- PbSn5SeS5 (P1, no. 1): PET-MAD-S 1.6 (machine-learned potential) G_VRH 15.09 GPa, Hill-averaged Young's modulus 38.26 GPa, ω_max(Γ) of the simulation cell 240.0 cm^-1, ν_VRH 0.268, polycrystalline longitudinal elastic wave velocity v_l 2.974 km s⁻¹, polycrystalline transverse sound velocity 1.675 km s⁻¹
- Sc2PdCuAl4 (Amm2, no. 38): MACE-MPA-0 (machine-learned potential) (remark: without LO-TO splitting) highest Γ-point phonon frequency 352 cm^-1
- Cu2Ga2S3Te (C2, no. 5), phosphorus atom occupying a sulfur lattice site (P_S) (site 1 of 2), substituted fraction x = 1/12: HSE06 calculated max. energy gap near E_F 1.420 eV, calculated HOMO-LUMO energy gap ΔE_HL 0.000 eV
- Cd3SnSe4 (P4/mmm, no. 123): PBEsol near-Fermi-level density of states (DOS, window half-width ≈ 0.4 eV) 0.172 states/eV per atom
- MgGa5AlN2P5 (P1, no. 1), two solute atoms far from each other: r²SCAN (remark: doubtful) pair interaction energy (negative = attractive) -1.271 eV
- Sc3In2Se6 (010) (C2/m, no. 12), 11.5 Å slab: PBEsol work function 4.98 eV
- SrAuGa2Sn (100) (Imm2, no. 44), 8.7 Å slab: LDA (remark: doubtful) near-Fermi-level density of states (DOS, window half-width ≈ 0.2 eV) 0.551 states/eV per atom
- L10 CoNi (110), 10.3 Å slab: WC near-Fermi-level density of states (DOS, window half-width ≈ 0.2 eV) 1.260 states/eV per atom, spin polarisation in the vicinity of the Fermi level -73.52 %, maximum local spin moment 1.911 μB
- Nb6IrSn (Pm-3, no. 200): HSE06 near-Fermi-level density of states (DOS, window half-width ≈ 0.4 eV) 0.767 states/eV per atom
- PdAl3 (Pnma, no. 62): r²SCAN-L (remark: doubtful: it includes the strain energy of another functional's geometry) heat of formation -0.43 eV per atom
- YTaO4 (yttrium tantalate) (Pmn21, no. 31), (100) surface, 5.3 Å slab: HSE06 calculated direct gap E_g,dir 4.935 eV; vs experiment: bulk YTaO4 (C2/c): band gap = 5.0 eV (transmittance)
- Sn4S3Se4Te (Pm, no. 6): r²SCAN+D3(BJ) unit-cell edge length a 6.561 Å, b-axis length 3.806 Å, c-axis lattice parameter 12.55 Å